Computed values

With LDA (VWN), we obtain for La$_{4}$Y$_{2}$O$_{9}$ (lanthanum yttrium oxide) (space group #12) (at 15 GPa) a calculated minimum direct energy gap of 3.798 eV. Calculations on the Ru-Rh-Co-Al compound RuRhCo$_{2}$Al$_{4}$ (space group #25) (under uniaxial strain of +0.8% in the [010] direction) with PBEsol yield a maximum first-shell Rh–neighbour separation r$_{max}$ of 2.976 Å and an average transverse strain of -0.191 %. Calculations on B1 YAs with BLYP yield a bulk elastic modulus of 70 GPa. With optB88-vdW, we obtain for YAlN$_{2}$ (yttrium aluminum nitride) (space group #156) a lowest q = 0 optical phonon frequency ν$_{opt}$ (minus sign if imaginary) of 58.38 cm^-1. With LDA+U, we obtain for pyrochlore Mn$_{2}$In$_{2}$O$_{7}$ (ferromagnetic) a calculated energy gap of 1.08 eV. With PBE, we obtain for MgCdZn$_{2}$O$_{4}$ (magnesium cadmium zinc oxide) (space group #156) a bulk elastic modulus of 113 GPa. Calculations on WS$_{2}$ (tungsten sulfide) (space group #194) ((0001)-plane biaxial strain: +1.2%) with PBE+D3(BJ) (remark: without LO-TO splitting) yield a top zone-centre optical mode of 433 cm^-1. When WS2 (P63/mmc) is measured, the highest zone-centre phonon is 438 cm⁻¹ (at 300 K, by infrared reflectance, on a pressed pellet). Calculations on SnSiO$_{4}$ (space group #65) with rigid-ion Morse (force field) yield an average volume per atom of 10.1 Å^3/atom.